First-principles data

Within evGW0@PBEsol, La3BiO3 (C2/m) is found to have a calculated largest energy gap near the Fermi level of 1.419 eV and a calculated energy gap between occupied and unoccupied states of 1.419 eV. Within DFT-r2SCAN, Br substituting for Te (site 6 of 6) in Cd3HgZn2Te6 (P1) (1 in 18) is found to have a calculated largest energy gap near the Fermi level of 0.933 eV and a calculated energy gap between occupied and unoccupied states of 0.000 eV. Within r²SCAN+rVV10, a neutral vacancy on the fluorine sublattice (site 3 of 3) in Cr1 F5 (C2/c, No. 15) (periodic cell with 36 atoms) is found to have a calculated largest energy gap near the Fermi level of 0.999 eV and a calculated energy gap between occupied and unoccupied states of 0.100 eV. Within SCAN0, Bi2 O9 Si3 (P63/m, No. 176) is found to have a calculated largest energy gap near the Fermi level of 5.852 eV and a calculated energy gap between occupied and unoccupied states of 5.852 eV. AgAlTe2 (I-42d) was studied in DD-RSH-CAM, where its calculated largest energy gap near the Fermi level equals 2.295 eV and its calculated energy gap between occupied and unoccupied states equals 2.295 eV. In the lab, AgAlTe2 (I-42d) shows a band gap of 2.27 eV (chalcopyrite, direct). Cobalt on the germanium site in post-perovskite MgGeO3 (Cmcm, No. 63) (1-in-6 replacement) was studied in DFT-HSE06, where its calculated largest energy gap near the Fermi level equals 2.665 eV, its calculated energy gap between occupied and unoccupied states equals 2.665 eV, its total magnetic moment per cell equals 1 μB and its largest atomic spin magnetic moment equals 0.986 μB. In experiments on undoped MgGeO3 (Pbca), the optical gap is 5.68 eV (polycrystal, 295 K, diffuse reflectance). Within PBE0, arsenic on the phosphorus site in Au1 P1 Se4 (P-1, No. 2) (1-in-6 replacement) is found to have a calculated largest energy gap near the Fermi level of 2.337 eV and a calculated energy gap between occupied and unoccupied states of 2.337 eV. AuAlS2 (R-3m) was studied in MS1, where its calculated largest energy gap near the Fermi level equals 2.071 eV and its calculated energy gap between occupied and unoccupied states equals 2.071 eV. Within rev-vdW-DF2, GeBi4Se7 (P-3m1) is found to have a calculated largest energy gap near the Fermi level of 0.263 eV and a calculated energy gap between occupied and unoccupied states of 0.263 eV. Within DFT-HSE06, ordered Rb0.4Na0.6Br (C2/m, No. 12) is found to have a calculated largest energy gap near the Fermi level of 5.150 eV and a calculated energy gap between occupied and unoccupied states of 5.150 eV. A neutral tellurium-on-cadmium antisite in Cd1 In2 Se1 Te3 (P1, No. 1) (periodic cell with 35 atoms) was studied in DFT-PBEsol, where its calculated largest energy gap near the Fermi level equals 0.569 eV and its calculated energy gap between occupied and unoccupied states equals 0.569 eV. A neutral Cs vacancy in Cs2ZrO3 (Cmcm) (36-atom cell) was studied in DFT-HSE06, where its calculated largest energy gap near the Fermi level equals 5.245 eV, its calculated energy gap between occupied and unoccupied states equals 0.090 eV, its total magnetic moment per cell equals 1 μB and its largest atomic spin magnetic moment equals 0.188 μB. Antimony on the selenium site (4-fold site) in Cd3 Pb1 Se2 Te2 (Cm, No. 8) (1-in-8 replacement) was studied in N12 (remark: doubtful), where its calculated largest energy gap near the Fermi level equals 0.283 eV. Bromine on the sulfur site (site 1 of 3) in Cd5 S6 Zn1 (P31m, No. 157) (1-in-18 replacement) was studied in DFT-r2SCAN, where its calculated largest energy gap near the Fermi level equals 1.651 eV and its calculated energy gap between occupied and unoccupied states equals 0.000 eV. H1 Na3 Te1 (P63/mmc, No. 194) was studied in DFT-PBEsol, where its calculated largest energy gap near the Fermi level equals 2.506 eV and its calculated energy gap between occupied and unoccupied states equals 2.506 eV. Within N12-SX, zinc on the silicon site in Lu2 O5 Si1 (P21/c, No. 14) (1-in-4 replacement) is found to have a calculated largest energy gap near the Fermi level of 4.273 eV, a calculated energy gap between occupied and unoccupied states of 0.489 eV, a total magnetic moment per cell of 2 μB and a largest atomic spin magnetic moment of 0.564 μB. In the lab, undoped Lu2 O5 Si1 (C2/c) shows an optical gap of 6.6 eV (8 K). Cs2MnF5 (P4/mmm) was studied in DFT-HSE06 (remark: not the ground state; doubtful), where its calculated largest energy gap near the Fermi level equals 3.214 eV. Ru substituting for Fe in ZrFeZn4 (F-43m) (1 in 4) was studied in HSE12, where its calculated largest energy gap near the Fermi level equals 0.367 eV and its calculated energy gap between occupied and unoccupied states equals 0.367 eV. ZnWO4 (P2/c) was studied in CAM-B3LYP, where its calculated largest energy gap near the Fermi level equals 7.645 eV and its calculated energy gap between occupied and unoccupied states equals 7.645 eV. Within PBE0@PBE, Te substituting for I in BiSeI (Pnma) (1 in 8) (remark: doubtful) is found to have a calculated largest energy gap near the Fermi level of 1.451 eV. Experimentally, undoped BiSeI (Pnma) has an optical gap of 1.28 eV (optical absorption). Lead on the indium site in ordered In0.25Al0.75As (Pmm2, No. 25) (1-in-4 replacement) was studied in DFT-PBEsol, where its calculated largest energy gap near the Fermi level equals 0.530 eV and its calculated energy gap between occupied and unoccupied states equals 0.000 eV. Within M06-HF, ordered Sn0.125Si0.875C (C2, No. 5) is found to have a calculated largest energy gap near the Fermi level of 7.130 eV and a calculated energy gap between occupied and unoccupied states of 7.130 eV. Within DFT-HSE06, a neutral copper interstitial in Ba3 Ni1 O9 Sb2 (P-3m1, No. 164) (periodic cell with 30 atoms) is found to have a calculated largest energy gap near the Fermi level of 0.450 eV, a calculated energy gap between occupied and unoccupied states of 0.149 eV, a total magnetic moment per cell of 3 μB and a largest atomic spin magnetic moment of 1.744 μB. A neutral vacancy on the magnesium sublattice in Ba1 Mg2 P2 (I4/mmm, No. 139) (periodic cell with 45 atoms) was studied in DFT-HSE06, where its calculated largest energy gap near the Fermi level equals 1.226 eV.